Measurements on Y2O3 (cubic, Ia-3) find a density of 5.03 g/cm³ (X-ray density). DFT-PBE gives Y2O3 (space group R-3c) a unit-cell parameter a of 5.792 Å, a length of lattice vector c of 15.15 Å, a crystal density of 5.110 g/cm^3, a mean distance to the closest neighbouring atom of 2.240 Å and an average distance between Y and its 6 nearest neighbours of 2.300 Å. DFT-PBEsol gives WP (space group I41md) a unit-cell parameter a of 3.208 Å and a length of lattice vector c of 11.10 Å. DFT-PBEsol gives InAl4N5 (space group C2/m) a unit-cell parameter a of 5.102 Å, a lattice parameter b of 2.946 Å, a length of lattice vector c of 12.27 Å, a crystal density of 5.325 g/cm^3, a mean distance to the closest neighbouring atom of 2.066 Å and an average distance between Al and its 6 nearest neighbours of 2.053 Å. DFT-r2SCAN predicts that Al5P4As (space group Imm2) has a unit-cell parameter a of 3.899 Å, a lattice parameter b of 19.49 Å, a length of lattice vector c of 5.509 Å, a crystal density of 2.647 g/cm^3, a mean distance to the closest neighbouring atom of 2.377 Å and a min. internuclear distance of 2.368 Å. DFT-r2SCAN predicts that Sn incorporated on the Sb sublattice (Sn_{Sb}) in AgSbO3 (space group Fd-3m) (1 in 8) has a unit-cell parameter a of 10.30 Å, a ⟨dNN⟩ (dopant site, 6-fold coordination) of 2.050 Å and a ΔV/V (per-atom volumes) of 0.277 %. rev-vdW-DF2 gives Sb incorporated on the Se sublattice (Sb_{Se}) (next to 3 Pt) in HfPtSe4 (space group P-3m1) (25% Sb) a unit-cell parameter a of 3.801 Å, a length of lattice vector c of 11.54 Å, a ⟨dNN⟩ (dopant site, 3-fold coordination) of 2.657 Å and a ΔV/V (per-atom volumes) of 3.290 %. DFT-PBEsol predicts that Al incorporated on the Mg sublattice (Al_{Mg}) in geikielite (MgTiO3) (space group R-3) (1 in 8) has a unit-cell parameter a of 5.036 Å, a length of lattice vector c of 13.77 Å, a ⟨dNN⟩ (dopant site, 6-fold coordination) of 1.954 Å and a ΔV/V (per-atom volumes) of -1.168 %. DFT-r2SCAN predicts that Hf substituting for Th (16-fold site) in PuNi3-type ThFe3 (space group R-3m) (11.1% Hf) has a unit-cell parameter a of 5.169 Å, a length of lattice vector c of 25.07 Å, a ⟨dNN⟩ (dopant site, 16-fold coordination) of 3.064 Å and a ΔV/V (per-atom volumes) of -1.639 %. DFT-PBEsol predicts that Al6P4AsSb (space group Cm) has a unit-cell parameter a of 14.73 Å, a lattice parameter b of 3.964 Å and a length of lattice vector c of 9.462 Å. PBE+D3(BJ) gives Mo2SSe3 (space group Cm) a unit-cell parameter a of 12.67 Å, a lattice parameter b of 3.250 Å, a length of lattice vector c of 5.625 Å, a crystal density of 6.680 g/cm^3, a mean distance to the closest neighbouring atom of 2.462 Å and a lattice angle β of the conventional cell of 98.35 degrees. DFT-r2SCAN predicts that B3Sb2As (space group Imm2) has a unit-cell parameter a of 3.606 Å, a lattice parameter b of 10.82 Å, a length of lattice vector c of 5.107 Å, a crystal density of 5.849 g/cm^3, a mean distance to the closest neighbouring atom of 2.143 Å and a min. internuclear distance of 2.071 Å. Experiment gives TaSe2 (α) a density of 8.6 g/cm³. PBE+D3(BJ) predicts that TaSe2 (space group C2/m) has a unit-cell parameter a of 13.47 Å, a lattice parameter b of 3.428 Å, a length of lattice vector c of 8.625 Å, a crystal density of 8.982 g/cm^3, a mean distance to the closest neighbouring atom of 2.556 Å and a lattice angle β of the conventional cell of 109.3 degrees. DFT-r2SCAN gives an atomically thin sheet of Bi2Sb4Te9 a unit-cell parameter a of 4.326 Å, a lattice parameter b of 11.47 Å and a thickness d from the bottommost to the topmost atom of 7.477 Å. DFT-PBEsol gives La2Pt3AuSi4 (space group Amm2) a unit-cell parameter a of 6.115 Å, a lattice parameter b of 6.147 Å, a length of lattice vector c of 9.896 Å, a crystal density of 10.47 g/cm^3, a mean distance to the closest neighbouring atom of 2.591 Å and an average distance between Si and its 4 nearest neighbours of 2.435 Å. DFT-r2SCAN predicts that Cd incorporated on the In sublattice (Cd_{In}) in phi-AgIn2 (25% Cd) has a unit-cell parameter a of 6.918 Å, a length of lattice vector c of 5.556 Å, a ⟨dNN⟩ (dopant site, 15-fold coordination) of 3.358 Å and a ΔV/V (per-atom volumes) of -1.560 %. DFT-PBEsol predicts that InGaSc2N4 (space group P3m1) has a unit-cell parameter a of 3.435 Å and a length of lattice vector c of 10.74 Å. Experiment gives CrCl3 (P3212) a = 6.01, c = 17.3 Å (CrCl3 type (D0_4)). Experiment gives CrCl3 (hexagonal) a density of 2.87 g/cm³ (298 K). rev-vdW-DF2 gives CrCl3 (space group P3212) a unit-cell parameter a of 5.941 Å, a length of lattice vector c of 18.49 Å, a crystal density of 2.791 g/cm^3, a mean distance to the closest neighbouring atom of 2.340 Å and an average layer spacing d_avg of 6.163 Å. Experimentally, PtS (P42/mmc) has a = 3.47, c = 6.11 Å (cooperite, tetragonal) and a density of 10.04 g/cm³ (cooperite, tetragonal). DFT-PBEsol predicts that cooperite (PtS) has a unit-cell parameter a of 3.474 Å, a length of lattice vector c of 6.068 Å, a crystal density of 10.30 g/cm^3, a mean distance to the closest neighbouring atom of 2.306 Å and a min. internuclear distance of 2.306 Å. Measurements on HfNi2 (Fd-3m) find a = 6.906 Å (diffraction). DFT-PBE predicts that C15 HfNi2 has a unit-cell parameter a of 6.923 Å. DFT-PBEsol predicts that Sb substituting for Sn in CdSnO3 (space group C2/m) (25% Sb) has a unit-cell parameter a of 12.03 Å, a lattice parameter b of 3.274 Å, a length of lattice vector c of 7.450 Å, a ⟨dNN⟩ (dopant site, 6-fold coordination) of 2.059 Å and a ΔV/V (per-atom volumes) of 2.354 %. DFT-PBE predicts that Nb8N5 (space group Cmmm) has a unit-cell parameter a of 6.129 Å, a lattice parameter b of 8.781 Å and a length of lattice vector c of 6.162 Å. DFT-r2SCAN gives SnGe2 (space group P3m1) a unit-cell parameter a of 4.233 Å and a length of lattice vector c of 10.37 Å. DFT-PBEsol predicts that AlGaO3 (space group R3c) has a unit-cell parameter a of 4.893 Å, a length of lattice vector c of 13.21 Å, a crystal density of 5.264 g/cm^3, a mean distance to the closest neighbouring atom of 1.886 Å and a min. internuclear distance of 1.878 Å. DFT-PBEsol gives an atomically thin sheet of BiSb3Se2Te4 a unit-cell parameter a of 4.183 Å, a lattice parameter b of 7.259 Å and a thickness d from the bottommost to the topmost atom of 7.086 Å. PBE+D3(BJ) gives NbW2S6 (space group Cm) a unit-cell parameter a of 15.00 Å, a lattice parameter b of 3.209 Å, a length of lattice vector c of 6.969 Å, a crystal density of 6.863 g/cm^3, a mean distance to the closest neighbouring atom of 2.411 Å and a lattice angle β of the conventional cell of 109.6 degrees. DFT-r2SCAN predicts that In substituting for Sc (site 1 of 3) in Sc5AlN6 (space group C2/m) (1 in 10) has a unit-cell parameter a of 16.36 Å, a lattice parameter b of 3.151 Å, a length of lattice vector c of 5.458 Å, a ⟨dNN⟩ (dopant site, 6-fold coordination) of 2.284 Å and a ΔV/V (per-atom volumes) of 0.933 %. DFT-PBEsol predicts that Nb2W3Mo2 (space group R3m) has a unit-cell parameter a of 4.482 Å and a length of lattice vector c of 19.33 Å. DFT-r2SCAN gives Sn3PbTe4 (space group Pm-3m) a unit-cell parameter a of 6.413 Å. DFT-PBEsol gives Au incorporated on the Ag sublattice (Au_{Ag}) (site 2 of 5) in Ag5CuSn2 (space group Pm) (under +0.8% of biaxial strain in the (001) plane (on the ordered crystal's own axes), 20% Au) a unit-cell parameter a of 5.074 Å, a lattice parameter b of 4.722 Å, a length of lattice vector c of 5.866 Å, a ⟨dNN⟩ (dopant site, 12-fold coordination) of 2.921 Å and a ΔV/V (per-atom volumes) of -0.065 %. rVV10 predicts that Al incorporated on the Ge sublattice (Al_{Ge}) in Y2Ge2Te5 (space group P-3m1) (1 in 8) has a unit-cell parameter a of 4.354 Å, a length of lattice vector c of 17.57 Å, a ⟨dNN⟩ (dopant site, 6-fold coordination) of 3.011 Å and a ΔV/V (per-atom volumes) of -0.413 %. DFT-PBE predicts that O substituting for P in Al2NP (space group Cm) (under -2.25% of biaxial strain in the (10-10) plane (on the ordered crystal's own axes), 1 in 8) has a unit-cell parameter a of 6.045 Å, a lattice parameter b of 3.411 Å, a length of lattice vector c of 5.664 Å, a ⟨dNN⟩ (dopant site, 4-fold coordination) of 2.034 Å and a ΔV/V (per-atom volumes) of -1.599 %. DFT-r2SCAN gives Sr6Si4Sb7Se (space group P1) (far pair) a unit-cell parameter a of 9.655 Å, a lattice parameter b of 10.23 Å, a length of lattice vector c of 13.24 Å and a shortest Se···Se pair distance d_min of 6.582 Å.